DFT results

| Crystal | Space group | Functional | Result | experiment |
|---|---|---|---|---|
| SnIrSr | P4/nmm | DFT (PBE) | density 8.47 g/cm3; formation energy with respect to competing phases 30 meV per atom; energy of cohesion 4.50 eV/atom; N(E_F) 0.58 per eV per atom | - |
| Na2LiSn | F-43m | r2SCAN meta-GGA | formation energy -0.23 eV/atom | - |
| WCrCl6 | R3 | r²SCAN+U | average volume per atom 22.9 Å³/atom | - |
| Pd7Se2 | P21/c | DFT (PBE) | average volume per atom 16.1 Å³/atom | volume = 15.46 Å³/atom (diffraction) |